We ran PBE on NiFe (C2/m) (+1.6% uniaxial strain along [001]) and found that its volume is 11.4 Å³/atom. Measurements on unstrained NiFe (P4/mmm) find a volume of 11.49 Å³/atom (diffraction).
When trigonal HfTa2C3 (P-3m1) (-1% [1-100] uniaxial strain) is calculated with PBEsol, the volume is 11.3 Å³/atom.
When B1 rubidium hydride is calculated with r²SCAN, the volume is 27.1 Å³/atom. Experimentally, it has a volume of 27.50 Å³/atom (diffraction).
We ran PBEsol on orthorhombic PtPdSi2 (Pmc2_1) (+2% (001) biaxial strain) and found that its volume is 15.1 Å³/atom.
We ran PET-OMat-S (machine-learned potential) on trigonal HfZrN2 (P3m1) and found that its volume is 11.9 Å³/atom.
We ran PET-OMat-S+D3(BJ) (machine-learned potential) on zinc-blende mercury sulfide and found that its volume is 25.9 Å³/atom. Measurements on it find a volume of 25.05 Å³/atom (diffraction).
When orthorhombic Co2Ni3Si10 (Immm) is calculated with r²SCAN, the volume is 12.7 Å³/atom.
When orthorhombic La3NiMnO8 (Cmcm) is calculated with PBE+U, the volume is 15.1 Å³/atom.
When Sr2MnFeO6 (Fm-3m) is calculated with PET-OMat-S (machine-learned potential), the volume is 11.9 Å³/atom.
We ran PET-OMat-S (machine-learned potential) on rhombohedral Ti3Zr2N5 (R-3m) and found that its volume is 10.6 Å³/atom.
When MgCuO2 (P3m1) is calculated with PBE, the volume is 12.0 Å³/atom.
We ran PET-OMAD-S (machine-learned potential) on Cd3HgTe4 (P-43m) and found that its volume is 34.4 Å³/atom.
When orthorhombic Ca2SrTi3O9 (Cmmm) (at p = 4 GPa) is calculated with LDA, the volume is 11.0 Å³/atom.
We ran MACE-MPA-0 (machine-learned potential) on orthorhombic CaCo2O4 (Cmcm) (-1.5% (001) biaxial strain) and found that its volume is 10.4 Å³/atom.
We ran PBEsol on hexagonal TlGeN2 (P6_3/mmc) (at p = 6 GPa) and found that its volume is 15.0 Å³/atom.
When Sc2Ge2Te5 (P-3m1) is calculated with LDA, the volume is 26.6 Å³/atom.
When cubic boron phosphide is calculated with MACE-MPA-0+D3(BJ) (machine-learned potential), the volume is 11.3 Å³/atom. In the lab, it shows a volume of 11.77 Å³/atom (diffraction).
When monoclinic AgAlAs2P2 (C2) (at p = 0.5 GPa) is calculated with MACE-MPA-0 (machine-learned potential), the volume is 21.3 Å³/atom.
We ran SevenNet-l3i5 (machine-learned potential) on tetragonal Mg2ZrTiO6 (I4mm) and found that its volume is 14.1 Å³/atom.
When CoCu2Ni (P3m1) is calculated with PET-OMat-S (machine-learned potential), the volume is 11.3 Å³/atom.
When ilmenite-type MnSnO3 (R-3) (-0.75% biaxial strain in the (0001) plane) is calculated with PBE, the volume is 12.3 Å³/atom. Measurements on unstrained MnSnO3 (R-3) find a volume of 12.02 Å³/atom (diffraction).
When cubic Pb3NBi (Pm-3m) is calculated with PBEsol, the volume is 25.4 Å³/atom.
We ran PET-OMat-S (machine-learned potential) on Co5Ni3SiGe3 (P3m1) (at 4 GPa) and found that its volume is 11.2 Å³/atom.
We ran PBE on LiGaS2 (P3m1) and found that its volume is 20.8 Å³/atom. As measured, LiGaS2 (Pna21) has a volume of 19.90 Å³/atom (diffraction).